Simulation summary

Task: estimate the LDA result for Ti4CN3 (space group C2/m) (uniaxial [100] strain of +0.8%).
Answer: volume per atom 9.3 Å³ per atom

Q: What does PBEsol give for CaCo2SnO6 (space group R32) (under an applied pressure of 3 GPa)?
A: The volume per atom is 9.7 Å³ per atom.

Q: What does MACE-MPA-0 (machine-learned potential) give for SrCeO3 (space group P3m1)?
A: The volume per atom is 15.7 Å³ per atom.

Task: estimate the MS2 result for LaH2F (space group P6/mmm) (+1% uniaxial strain along [11-20]).
Answer: volume per atom 17.6 Å³ per atom

Task: estimate the PBE result for YVO2Se2 (space group P-4m2).
Answer: near-Fermi-level density of states (DOS, window half-width ≈ 0.2 eV) 0.972 states/eV per atom

Q: What does PW91 give for an atomically thin sheet of BN?
A: The calculated band-gap energy is 4.70 eV.

Q: What does PBE0@PBE give for K3TaSb2O9 (space group P-3m1)?
A: The calculated band-gap energy is 4.12 eV.

Q: What does HSE06@PBE give for pyrite-type SnO2 (space group Pa-3)?
A: The calculated minimum vertical band gap is 2.173 eV.
Experiment gives SnO2 (rutile, P42/mnm) a band gap of 3.8 eV (powder, UV-vis-NIR diffuse reflectance).